Relaxed structures from a DFT study of W on Si's site in GeSi (F-43m)

They can include metastable forms and reference structures, such as a clean host or a free molecule. Learned potentials proposed many of the starting structures, and made any amorphous part.

A periodic cell (Ge27Si26W, charge +2), relaxed in r2SCAN with forces of up to 0.22 eV/Å left:
54
Lattice="-8.3202 0 8.3202 0 8.3202 8.3202 -8.3202 8.3202 0" pbc="T T T"
Ge -2.777 2.77 0.007
Ge -8.291 8.28 0.035
Ge -5.556 8.264 2.743
Ge -5.546 2.776 2.771
Ge -2.785 5.567 2.789
Ge -0.097 2.844 2.87
Si -4.166 4.157 4.149
Si -6.965 6.915 4.173
Si -9.74 9.66 4.191
Ge -2.77 2.797 5.545
Ge -5.525 5.568 5.531
Ge -2.772 8.285 5.548
Ge -0.007 5.566 5.565
Ge -8.312 8.32 5.565
Ge -5.551 11.091 5.555
Si -6.954 4.194 6.898
Si -9.701 6.92 6.922
Si -4.164 6.93 6.949
Si -12.441 9.658 6.895
Si -6.932 9.705 6.943
Si -9.694 12.477 6.945
Ge -5.45 2.832 8.22
Ge -8.312 5.564 8.323
Ge -2.756 5.561 8.314
Ge -11.063 8.314 8.313
Ge -5.546 8.33 8.322
Ge -8.314 11.098 8.325
Ge -5.539 13.843 8.316
Si -9.737 4.196 9.685
Si -12.457 6.914 9.665
Si -6.934 6.944 9.703
Si -9.697 9.701 9.702
Si -4.166 9.706 9.708
W -15.245 9.839 9.717
Si -12.452 12.507 9.727
Si -6.929 12.47 9.709
Si -9.719 15.235 9.746
Ge -5.557 5.56 11.078
Ge -8.317 8.328 11.09
Ge -2.798 8.318 11.092
Ge -11.088 11.085 11.083
Ge -8.324 13.845 11.095
Si -9.694 6.933 12.473
Si -12.473 9.709 12.488
Si -6.932 9.706 12.47
Si -15.228 12.514 12.512
Si -9.717 12.464 12.483
Si -12.482 15.231 12.479
Ge -5.549 8.321 13.84
Ge -8.315 11.092 13.856
Ge -11.092 13.861 13.865
Si -12.47 12.465 15.246
Si -15.212 15.237 15.243
Si -9.708 9.71 15.252
